Computed values

According to DFT (r2SCAN), the rubidium molybdenum fluoride RbMoF₄ (space group P2₁/c, monoclinic) has a largest atomic moment of 1.61 μB, a magnetisation of 0.00 T and a lead of parallel spins over the best other order of -76 meV per magnetic atom.
According to DFT (r2SCAN), the indium chromium oxide InCrO₃ (space group R3̄, rhombohedral) has a largest atomic moment of 2.44 μB, a magnetisation of 0.00 T and a lead of parallel spins over the best other order of -2 meV per magnetic atom. As measured, InCrO3 (Pnma) has an ordered moment of 2.5 μB (for Cr, at 1.5 K, by neutron diffraction, on a polycrystal).